crystal  symmetry  system  theory  volume [Å³ per atom]  lab value
rutile GeO2  P42/mnm  +2% uniaxial strain along [110]  PET-OMat-S (machine-learned potential)  9.9  unstrained GeO2 (P42/mnm): volume 9.26 Å³/atom (diffraction)